First-principles data

r²SCAN run on orthorhombic Nb2B3 (Cmcm, No. 63), Cd in dilute solid solution finished: dissolution energy of cadmium = 2.74 eV, enthalpy of solution of Cd at saturation = 2.74 eV, lattice volume change per dissolved cadmium atom = 2.6 Å3
HSE run on post-perovskite CaPtO3 finished: calculated minimum direct band gap = 3.23 eV, calculated band gap with SOC = 3.17 eV
optB86b-vdW run on rhombohedral CdGa4As4S (R3m, No. 160) finished: net magnetization = 0.00 μB/atom
r²SCAN+rVV10 run on LiGeTe2 (P-1), (100) surface finished: γ_surf = 0.25 J m-2
r²SCAN+rVV10 run on rhombohedral Sc5Zr3N8 (R-3m, No. 166) finished: modulus of rigidity = 179 GPa, Young's modulus = 428 GPa
r²SCANh run on tetragonal Ca2CdN2 (I4/mmm, No. 139) finished: net magnetization = 0.00 μB/atom
HSE run on ZnIn2SnO6 (R3) finished: net magnetization = 0.00 μB/atom
r²SCAN run on orthorhombic BaSrCaPd3O6 (Fmmm, No. 69), NM calculation finished: bulk modulus K = 88 GPa
the study of doping limits (r²SCAN, against HSE06's band edges) run on Ag2MgSiSe2S2 (C2) finished: n-type Fermi-level limit below EC = 0.91 eV, p-type doping limit relative to the valence band maximum = 0.19 eV, larger of the n-type and p-type doping limits = 0.91 eV
r²SCAN run on orthorhombic ScGa2 (Cmmm, No. 65) finished: volume = 17.7 Å³/atom [observed: ScGa2 (Imma): volume = 18.06 Å³/atom (diffraction)]
r²SCAN+rVV10 run on hexagonal Y2InSe (P63/mmc, No. 194), (10-10) surface plane finished: γ_surf = 0.85 J m-2
r²SCAN run on tetragonal Hf5IrAl2 (I4/mcm, No. 140) finished: crystallographic density Dx = 11.84 g/cc, energy relative to competing phases = 109 meV per atom, cohesive energy of the solid = 6.22 eV per atom, DOS at the Fermi level = 0.79 per eV per atom
GGA-PBEsol run on orthorhombic Sr2Ag2Al (Fdd2, No. 43) finished: crystallographic density Dx = 5.24 g/cc, energy relative to competing phases = 9 meV per atom, DOS at the Fermi level = 0.81 per eV per atom
r²SCAN run on orthorhombic ZnGa (Cmcm, No. 63), interstitial B atom (B_i) finished: single-atom boron binding energy in the host = -1.83 eV, relaxation volume Ω_rel of an interstitial boron atom = 15.2 Å3, change in total magnetic moment of the cell on adding one B atom = 0.00 Bohr magnetons
r²SCAN run on tetragonal Ba4CaZr5O15 (P4/mmm, No. 123) finished: modulus of rigidity = 92 GPa, Young's modulus = 232 GPa
r²SCAN+rVV10 run on SrGeO2 (Pmmn) finished: volume = 19.0 Å³/atom